Calculated properties

crystal & space group & system & method & remark & result & expt. \\
\hline
LiBC₄As₄ & P4̄3m & - & DFT (PBEsol) & - & lowest optical phonon at the zone centre (negative if imaginary) -26.64 cm⁻¹; mean electronic relative permittivity 3.520; long-wavelength refractive index (mean over directions) 1.876; birefringence (extraordinary less ordinary index) 0.000 & - \\
Hg₃ZnSTe₃ & R3m & - & DFT (PBEsol) & - & lowest optical phonon at the zone centre (negative if imaginary) 15.20 cm⁻¹ & - \\
rhombohedral perovskite LaAlO₃ & - & (0001) in-plane biaxial strain of -1.5% & SG4 & without LO-TO splitting & top optical phonon 788 cm⁻¹ & - \\
PbSi₂ & P2/m & - & r2SCAN meta-GGA & - & mean distance from the Pb site to its 4 nearest neighbours 2.707 Å & - \\
Ba2NH & P-3m1 & - & HISS+SOC & - & volume 22.9 Å³ per atom & Ba2NH (R-3m): volume = 23.97 Å³/atom (293 K, diffraction) \\
wurtzite CdTe & P6₃mc & - & r2SCAN meta-GGA & - & lowest optical phonon at the zone centre (negative if imaginary) 28.32 cm⁻¹ & - \\
Sr₂CuO₄ & I4/mmm & - & HSE06 hybrid DFT & without LO-TO splitting & top optical phonon 533 cm⁻¹ & - \\
Ag3CuIn2 & Pm & - & HSE06 hybrid DFT & - & volume 18.3 Å³ per atom & - \\
Ti5AlMo3Ni3 & Cmm2 & - & EAM (force field) & - & bulk modulus 129 GPa & - \\
Ag₂HgSnS₂Te₂ & Fmm2 & - & DFT (PBEsol) & without LO-TO splitting & top optical phonon 284 cm⁻¹ & - \\
IrCoCuAl & F4̄3m & - & HISS & - & bulk modulus 185 GPa & - \\
Sc3SeP2 & Immm & - & MACE-MPA-0 (machine-learned potential) & - & shear modulus (Hill average) 66.31 GPa; Young's modulus (Hill average) 158.9 GPa; Poisson's ratio (Hill average) 0.198; longitudinal speed of sound in a polycrystal 6.664 km/s; transverse speed of sound in a polycrystal 4.087 km/s; elastic Debye temperature 501.4 K & - \\
NaBC & P6₃/mmc & (0001) in-plane biaxial strain of -3% & r2SCAN meta-GGA & - & lattice constant a 2.723 Å; lattice constant c 8.322 Å; density 2.847 g/cm³; mean distance to the nearest neighbour 1.917 Å; shortest distance from C to its first shell of neighbours 1.572 Å; longest distance from C to its first shell of neighbours 1.572 Å & - \\
Ti3Cu4 & I4/mmm & +2% biaxial strain in the (001) plane & DFT-LDA & - & net moment 0.02 μB per atom & - \\
PdNi₂Ga & P4/mmm & (110) in-plane biaxial strain of +0.8% & PET-OMat-S (machine-learned potential) & without LO-TO splitting & top optical phonon 247 cm⁻¹ & - \\
lithium niobate-type MgTiO₃ & - & - & MACE-MPA-0 (machine-learned potential) & without LO-TO splitting & top optical phonon 787 cm⁻¹ & MgTiO3 (R-3): highest zone-centre phonon = 714 cm⁻¹ (powder, 293 K, Raman spectroscopy) \\
YBS₃ & C2/m & +2.25% biaxial strain in (001), no Poisson relaxation & r²SCAN+D3(BJ)-ATM & - & calculated band gap 1.74 eV & - \\
InAsO4 & I41/a & on the lattice of BiAsO4 & DD-r²SCANH & - & calculated smallest direct gap 2.912 eV & - \\
PbSiO3 & Pm-3m & -4.5% biaxial strain in the (001) plane & r2SCAN meta-GGA & doubtful: two programs disagree under PBEsol & birefringence (extraordinary less ordinary index) -0.048 & unstrained PbSiO3 (alamosite, P2/c): size of the birefringence = 0.021 (single crystal, at 589 nm) \\
Nb₂Al & Fmmm & - & r2SCAN meta-GGA & - & calculated band gap 0.00 eV & Nb2Al (P42/mnm): band gap = 0 eV (a metal, no gap) \\
KNaNb2O6 & Pm & -0.75% biaxial strain in the (001) plane & mTASK & - & calculated band gap 3.16 eV & - \\
La₆As₂SbBi₃ & C2/m & external pressure of 3 GPa & r2SCAN meta-GGA & - & lowest optical phonon at the zone centre (negative if imaginary) 46.73 cm⁻¹ & - \\
Cu₃Rh₂Pt & P3m1 & - & LDA+SOC & - & density of states within about 0.2 eV of the Fermi level 1.164 states/eV per atom & - \\
MoSe₃ & Pnma & - & mTASK & - & calculated smallest direct gap 0.636 eV & - \\